{"formula": "potassium tetrabromopalladate(II)", "sg": "P4/mmm", "xc": "r²SCAN+rVV10", "static dielectric constant": 5.0}
{"formula": "TlSn4SbO12", "sg": "P2_12_12", "xc": "DD-r²SCANH with spin-orbit coupling", "calculated band gap [eV]": 3.21}
{"formula": "RaBa3Ta2O9", "sg": "P6_3/m", "xc": "r²SCAN+rVV10", "volume [Å³ per atom]": 17.6}
{"formula": "ZrTi2O", "sg": "Cmmm", "xc": "DFT-PBEsol", "resistivity at 300 K of a square wire 8 nm wide [μΩ cm]": 35.6}
{"formula": "LaY2Ni2", "sg": "Cmmm", "xc": "DFT-r2SCAN", "volume [Å³ per atom]": 23.6}
{"formula": "Li2TiO3", "sg": "Cmc21", "xc": "DFT-r2SCAN", "magnetic moment [μB per atom]": 0.00}
{"formula": "wolframite-type gallium tantalate", "xc": "DD-r²SCANH with spin-orbit coupling", "calculated band gap [eV]": 5.98, "observed": "band gap 4.61 eV (powder, diffuse reflectance)"}
{"formula": "Mo2H3", "sg": "P-3m1", "xc": "DFT-PBE", "volume [Å³ per atom]": 7.8}